Simulation summary

According to TPSS, CaSrNH (R3m, rhombohedral) has a mean electron effective mass of 0.68 electron masses.
At the HSE06+BSE level, Sr<sub>2</sub>CN<sub>2</sub>F<sub>2</sub> (P-3m1, trigonal) (+0.5% axial strain in the [1-100] direction) shows a binding energy of the lowest direct exciton of 1.335 eV and a refractive index at 589 nm with excitons of 1.676.
At the DFT-r2SCAN level, CdRb<sub>2</sub>F<sub>2</sub>Cl<sub>2</sub> (I4/mmm, tetragonal) (under 4.5 GPa pressure) shows a change in volume of -10.42 %.
According to DFT (LDA), LiNaKAsS<sub>4</sub> (I-4, tetragonal) has a volume of 22 Å³ per atom.
According to DFT-PBEsol, TiPt4Al (Cmmm) (+3% biaxial strain in the (001) plane, other dimensions held) (remark: without LO-TO splitting) has a highest zone-center phonon frequency of 336 cm⁻¹.
According to DFT-r2SCAN, In4Al4P3As5 (Cm) has a hole mass (harmonic mean over directions) of 0.232 m_e.
According to DFT-HSE06, Mg<sub>2</sub>HgS<sub>2</sub>Te (P3m1, trigonal) has a calculated band gap of 0.3 eV.
According to DFT-r2SCAN, SnPbAgNaCl<sub>6</sub> (R3, rhombohedral) has a density of 3.936 g/cm³, a mean distance to the nearest neighbour of 2.714 Å, a lattice constant a of 7.265 Å, a lattice constant c of 18.54 Å, a mean distance from Na to its 6 nearest neighbours of 2.790 Å and a mean distance from Ag to its 6 nearest neighbours of 2.786 Å.
At the MACE-MPA-0 (machine-learned potential) level, Ga<sub>3</sub>InSb<sub>3</sub>As (Pmm2, orthorhombic) (+1.5% axial strain in the [100] direction) shows a volume of 30 Å³ per atom.
At the PET-OMAD-S (machine-learned potential) level, AlTl<sub>2</sub>H<sub>5</sub> (P4/mmm, tetragonal) shows a shear modulus (Hill average) of 15.47 GPa, a Young's modulus (Hill average) of 39.48 GPa, an elastic constant C11 of 55.50 GPa, an elastic constant C12 of 11.71 GPa, an elastic constant C13 of 13.78 GPa and an elastic constant C33 of 79.16 GPa.
At the DFT-HSE06 level, B<sub>5</sub>N<sub>2</sub>P<sub>2</sub>As (I-4m2, tetragonal) (under 7.5 GPa pressure) shows a calculated smallest direct gap of 1.022 eV.
According to DFT-PBEsol, PdZrGe<sub>2</sub> (P4/nmm, tetragonal) has an elastic constant C44 of 86.05 GPa, a Poisson's ratio (Hill average) of 0.269, a longitudinal speed of sound in a polycrystal of 5.197 km/s, a transverse speed of sound in a polycrystal of 2.922 km/s and an elastic Debye temperature of 377.4 K.
At the DFT-PBEsol level, Be<sub>2</sub>Li<sub>2</sub>PAs (P4mm, tetragonal) (remark: without LO-TO splitting) shows a highest zone-center phonon frequency of 594 cm⁻¹.
At the DFT-HSE06 level, WMoSe<sub>6</sub> (P4/n, tetragonal) shows a calculated band gap of 1.3 eV.
In the lab, unstrained PtTi3 (A15, Pm-3n) shows a band gap of 0 eV (a metal, no gap). According to DFT-HSE06, Cr3Si-type PtTi<sub>3</sub> (applied [001]–[110] shear of +4.5%) has a calculated band gap of 0.0 eV.
As measured, LaGaO3 (Pnma) has a volume of 11.78 Å³/atom (diffraction). At the DFT-r2SCAN level, LaGaO3 (P63/mmc) shows a volume of 14 Å³ per atom.
According to DFT-PBEsol, SnLaAl (P6<sub>3</sub>/mmc, hexagonal) (remark: doubtful) has a density of states within about 0.2 eV of the Fermi level of 0.253 states/eV per atom.
According to rVV10, B<sub>2</sub>BrI<sub>5</sub> (Pm, monoclinic) (under 4 GPa pressure) has a lowest optical phonon at the zone centre (negative if imaginary) of 45.56 cm⁻¹.
Experimentally, SnCu (P63/mmc) has a volume of 19.33 Å³/atom (diffraction). At the DFT-r2SCAN level, SnCu (P6/mmm, hexagonal) shows a volume of 19 Å³ per atom.
At the r2SCAN+SOC level, Na<sub>2</sub>CsSbSe<sub>4</sub> (I-42m, tetragonal) shows a mean electron effective mass of 0.82 electron masses.
According to DFT-PBEsol, HgZnSSe (P3m1) (+3% biaxial strain in the (0001) plane) has a calculated band gap of 0.0 eV.
At the r2SCAN+SOC level, L12 Rh<sub>3</sub>Ta (Pm-3m, cubic) (-1.2% axial strain in the [110] direction) shows a density of states within about 0.2 eV of the Fermi level of 0.482 states/eV per atom, a mean Fermi velocity of 5.594 10⁵ m/s, an energy relative to the unstrained cell of 3.004 meV/atom and a uniaxial stress, positive in tension of -5.630 GPa.
According to r2SCAN+D3(BJ), ScSb2Se2S2Br (C2/m) has a lattice constant a of 12.55 Å, a lattice constant b of 3.804 Å, a lattice constant c of 9.403 Å, a density of 4.902 g/cm³, a mean distance to the nearest neighbour of 2.688 Å and a β of the conventional cell of 117.0 °.
Measurements on Cu3As2O8 (P21/c) find a volume of 11.89 Å³/atom (diffraction). At the HSEsol level, Cu<sub>3</sub>As<sub>2</sub>O<sub>8</sub> (P-1, triclinic) (remark: not the ground state) shows a volume of 12 Å³ per atom.